Computed values

PBEsol gives TiRuW2N4 (space group Amm2) (remark: without LO-TO splitting) an ω_max(Γ) of 671 cm^-1.
r2SCAN predicts that CdSiF6 (space group R-3) ((10-10) biaxial strain, ε = -2%) (remark: without LO-TO splitting) has an ω_max(Γ) of 715 cm^-1.
PBEsol predicts that AgAl3P2Se2 (space group P-4m2) (remark: without LO-TO splitting) has an ω_max(Γ) of 445 cm^-1.
PET-OMat-S+D3(BJ) (machine-learned potential) predicts that SrS3 (space group Aea2) (same cell size and shape as BaS3) (remark: without LO-TO splitting) has an ω_max(Γ) of 455 cm^-1.
optPBE-vdW gives L21 MnRh2Sn (remark: without LO-TO splitting) an ω_max(Γ) of 199 cm^-1.
r2SCAN gives CsAlMo2O8 (space group P-3m1) (remark: without LO-TO splitting) an ω_max(Γ) of 1016 cm^-1.
r2SCAN predicts that LaSc2Ga3 (space group P4/mmm) (+1.6% biaxial strain in (001), no Poisson relaxation) (remark: without LO-TO splitting) has an ω_max(Γ) of 221 cm^-1.
HISS gives HfZrZn2 (space group P4/mmm) (remark: without LO-TO splitting) an ω_max(Γ) of 196 cm^-1.
PBEsol gives Mg2HfTiO6 (space group R3) (+1.5% strain along the [0001] axis, no transverse cell relaxation) (remark: without LO-TO splitting) an ω_max(Γ) of 751 cm^-1.
HSE06 predicts that TiIrAl5 (space group P4/mmm) (remark: without LO-TO splitting) has an ω_max(Γ) of 370 cm^-1.
PET-OMAD-S (machine-learned potential) predicts that Rh2PdAuNi4Ge4 (space group I4mm) ((001) biaxial strain, ε = +1.6%) (remark: without LO-TO splitting) has an ω_max(Γ) of 307 cm^-1.
Tersoff (force field) gives wurtzite SiGe (space group P63mc) (at 1 GPa) (remark: without LO-TO splitting) an ω_max(Γ) of 453 cm^-1. Experimentally, Si0.5Ge0.5 (diamond-type random alloy, Fd-3m) has a highest zone-centre phonon of 490 cm⁻¹ (film, 300 K, Raman scattering).